Computed values

Crystal & Space group & Case & Functional & Calculated E$_{gap}$ [eV] & expt. \\
\hline
N$_{3}$PZr & Amm2, orthorhombic & at the lattice parameters of TiPN$_{3}$ & r2SCAN & 1.23 & - \\
HfZrO4 & P-4m2 & - & PBEsol & 4.18 & - \\
Se & P3121 & - & HSE06@PBE & 1.00 & band gap 1.74 eV (hexagonal, 300 K) \\
GeO$_{6}$Si$_{2}$ & C2, monoclinic & uniaxial strain ∥ [001]: -2.4% & GW (G0W0 from PBE) & 7.65 & - \\
AgAsSr & P6$_{3}$/mmc, hexagonal & uniaxial strain ∥ [1-100]: +2.4% & r2SCAN & 0.00 & - \\
Al$_{5}$InN$_{6}$ & P3m1, trigonal & [1-100], [11-20] shear strain component = +5.4% & HSE06@PBE & 2.47 & - \\
Al$_{2}$GaInN$_{4}$ & P3m1, trigonal & under uniaxial strain of +1% in the [1-100] direction, other dimensions fixed & LDA & 1.38 & - \\
1T-PtSe2 & P-3m1 & at 1 GPa & r2SCAN & 0.00 & PtSe2 (1T, P-3m1): band gap 0.62 eV (film, bilayer, scanning tunneling spectroscopy) \\
hexagonal diamond Si & - & - & PBEsol0 & 1.59 & band gap 1.2 eV (4-layer polytype, optical transmission) \\
alpha-H$_{2}$LiN & I-4, tetragonal & ε$_{biax}$ = -1.5% in the (110) plane & HSE06@PBE & 4.88 & - \\
Al$_{2}$Bi$_{3}$In & P6/mmm, hexagonal & - & r2SCAN & 0.00 & - \\
wurtzite InN & P6$_{3}$mc, hexagonal & ε$_{biax}$ = +1% in the (10-10) plane & PBEsol & 0.00 & unstrained InN (wurtzite, P63mc): band gap 0.7 eV (298 K, approximate) \\
O$_{3}$Sc$_{2}$ & R3m, rhombohedral & - & SCAN & 3.40 & O3Sc2 (bixbyite, Ia-3): band gap 6.3 eV \\
double perovskite MgO$_{6}$Sr$_{2}$W & I4/m, tetragonal & - & PBE & 3.09 & optical gap 3.6 eV (at room temperature, from the onset of optical absorption) \\
MoS$_{2}$Te$_{2}$W & P3m1, trigonal & - & optB86b-vdW & 0.20 & - \\
CoCu$_{2}$Sn & P4/mmm, tetragonal & - & LDA & 0.00 & - \\